Simulation summary

Crystal & Space group & System & Theory & Remark & Result & experiment \\
\hline
GeSSe & I212121 & - & GGA-PBEsol & - & calculated bandgap 1.60 eV & - \\
GaIn4As2Sb3 & I-4m2 & +1% uniaxial strain along [100] & r²SCAN & - & V/N 31.3 Å³/atom & - \\
In$_{3}$NbO$_{7}$ & C222$_{1}$ & - & GGA-PBEsol & - & harmonic average of the effective mass of holes over crystal directions 1.499 m_0 & - \\
scandium(III) oxide & P6$_{3}$mc & at 12 GPa & HSE06+BSE & - & E$_{B}$ of the lowest-lying direct exciton 0.488 eV; E$_{X}$ (lowest bright state) 2.774 eV; 589 nm reflectivity 16.38 %; real refractive index (589 nm) 2.360 & Sc2O3 (Ia-3) at ambient pressure: refractive index 1.994 (at 589 nm) \\
MgCd$_{2}$Zn$_{3}$Te$_{6}$ & Cm & (010) biaxial strain, ε = -0.75% & r²SCAN & - & harmonic average of the effective mass of holes over crystal directions 0.286 m_0; energy relative to the unstrained structure 0.991 meV per atom; mean biaxial stress (tension positive) -0.609 GPa & - \\
Y$_{4}$SbTe$_{3}$S & Cm & lattice parameters set to Sc$_{4}$SbTe$_{3}$S values & HSE06 & - & calculated bandgap 0.00 eV & - \\
VSe$_{5}$ & Cmcm & antiferromagnetic order between adjacent (001) planes & r²SCAN+D3(BJ) & - & calculated bandgap 0.00 eV & - \\
ScRhGe & P-62m & - & vdW-DF2 & - & N(E) within ~0.2 eV of E$_{F}$ 0.417 states/eV per atom & - \\
MnCr$_{2}$Co$_{3}$ & C2/m & lattice parameters set to MnPt$_{2}$Co$_{3}$ values & HISS & doubtful: the cell isn't fully relaxed & net magnetic moment μ 3.09 μ_B/atom & - \\
AlSiSbN4 & R3 & - & PET-MAD-S 1.6 (machine-learned potential) & without LO-TO splitting & highest-frequency Γ mode without LO–TO splitting 1194 cm-1 & - \\
IrRu$_{4}$Ag & P3m1 & - & TPSS & - & calculated bandgap 0.00 eV & - \\
YPS & Pnma & - & PET-OMAD-S (machine-learned potential) & - & formation energy -1.67 eV atom⁻¹ & - \\
ScHf3C2S2 & P3m1 & - & GGA-PBEsol & - & N(E) within ~0.2 eV of E$_{F}$ 0.323 states/eV per atom & - \\
Ba2Al2O5 & P4/mmm & - & r²SCAN & - & V/N 13.3 Å³/atom & - \\
Co$_{7}$Ge$_{3}$Si & P-6m2 & - & HSE06 & - & calculated bandgap 0.00 eV & - \\
Sr$_{3}$Cu$_{2}$Fe$_{2}$O$_{5}$S$_{2}$ & I4/mmm & (001) biaxial strain, ε = +1% & PBEsol+DMFT & - & largest local d moment surviving at long times in the paramagnet 4.646 μ_B; largest equal-time local magnetic moment of any d shell 4.679 μ_B & - \\
Ti$_{2}$Fe$_{2}$Rh$_{2}$GaAl & P-4m2 & +2.25% shear deformation between [100] and [001] & r²SCAN+rVV10 & - & energy relative to the unstrained structure 2.770 meV per atom; τ$_{shear}$ 3.056 GPa & - \\
TiSe$_{5}$ & Cmcm & at 1.5 GPa & SCAN+rVV10 & - & V/N 23.2 Å³/atom & - \\
TaCo$_{2}$Al$_{5}$ & I4/mmm & at 6 GPa & HSE06 & - & V/N 13.0 Å³/atom & - \\
Fe3CoPtNi7 & Pmmm & -1% biaxial strain in the (001) plane & GGA-PBEsol & - & V/N 11.0 Å³/atom & - \\
Ni$_{2}$CuAl$_{4}$ & R-3m & - & HSE06 & - & V/N 14.9 Å³/atom & - \\
double perovskite Ba$_{2}$LuRuO$_{6}$ & - & - & vdW-DF-cx & - & maximum atom-resolved spin moment 1.754 μ_B & ordered moment 2.06 μB (for Ru, by neutron diffraction) \\
MoInO$_{4}$ & Cmmm & - & LDA & doubtful: it includes the strain energy of another functional's geometry & formation energy -2.05 eV atom⁻¹ & - \\
double perovskite Ba$_{2}$YSbO$_{6}$ & Fm-3m & +2.25% shear deformation between [110] and [001] & r²SCAN & - & energy relative to the unstrained structure 1.804 meV per atom; τ$_{shear}$ 1.725 GPa & - \\